MoTe2 (P-6m2), 2D sheet, 2 layers by HISS+SOC -> computed Eg (direct) 1.211 eV, hole conductivity effective mass (directional harmonic mean) 0.416 m_e; vs measured: bulk MoTe2 (P63/mmc): smallest direct gap 1.03 eV (room-temperature photoluminescence)
K2HgGeSe4 (I-42m) by vdW-DF3-opt1 -> computed Eg (direct) 1.597 eV
Mg2Cd3S5 (R-3m), (11-20) surface, 5.6 Å film by HISS -> computed Eg (direct) 0.849 eV
ordered Ba0.5Ca0.5S(11-20) surface (P6_3/mmc), 10.4 Å film by DFT (LDA) -> computed Eg (direct) 1.999 eV
Li2PtBr6 (P-31m), 2D sheet, 3 layers by HSE06+D3 -> computed Eg (direct) 2.975 eV
Li2PbF6 (P-31m) by vdW-DF3-opt2 -> computed Eg (direct) 3.200 eV
HgZn2Te3(11-20) surface (P3m1), 4.4 Å film by HSE06@PBE -> computed Eg (direct) 2.629 eV
ordered KPbAs0.5Sb0.5(11-20) surface (P3m1), 8.8 Å film by DFT-HSE06 -> computed Eg (direct) 0.877 eV
HfW2O8 (P-3m1), 2D sheet, 3 layers by TASK -> computed Eg (direct) 4.936 eV
SnGe2(001) surface (C2/m), 8.2 Å film, hydrogen-capped by DFT-r2SCAN -> computed Eg (direct) 0.705 eV
Ga2BP3(010) surface (Cm), 5.4 Å film by HISS (remark: doubtful: the gap is so narrow that the bands may be crossed or inverted) -> computed Eg (direct) 0.624 eV
ordered HgS0.6Se0.4(100) surface (C2), 4.7 Å film by DFT-HSE06 -> computed Eg (direct) 3.130 eV
ordered AlAs0.6Sb0.4(010) surface (Cm), 8.3 Å film by DFT-HSE06 -> computed Eg (direct) 1.803 eV
InAlSbAs (P3m1), (11-20) surface, 8.6 Å film by GW (G₀W₀@r2SCAN) -> computed Eg (direct) 2.304 eV
GaAl2As2Sb(010) surface (Imm2), 12.4 Å film by HSE12s -> computed Eg (direct) 1.778 eV
Pb3SnSSe3 (Cm) by DFT-HSE06 -> computed Eg (direct) 0.637 eV